DFT results

Compound; Space group; System; Functional; Remark; Volume [Å³/atom]; measured
α-PbO2-type titanium dioxide; -; -; rigid-ion Morse (force field); -; 10; TiO2 (P42/mnm): volume = 10.41 Å³/atom (diffraction)
ordered Mg0.25Cd0.75O; #6; -; SevenNet-l3i5 (machine-learned potential); -; 16; -
ZnInAlO4; #74; -; MACE-MPA-0+D3(BJ) (machine-learned potential); -; 11; -
Sn2P; #141; -; PBE; -; 25; -
ordered Cd0.4Zn0.6S0.6Te0.4; #160; (11-20)-plane biaxial strain: +0.5%; PBEsol; -; 25; -
calcium selenogallate (CaGa2Se4); #82; -; PW91; -; 27; CaGa2Se4 (Fddd): volume = 25.00 Å³/atom (diffraction)
FeZnAsCl; #8; (001)-plane biaxial strain: +1.2%; PBE+D3(BJ); -; 22; -
1T-titanium disulfide; -; -; GFN1-xTB (tight binding); doubtful: it relaxed to a cell whose proportions differ from the given one's by over 8%; 17; volume = 18.96 Å³/atom (diffraction)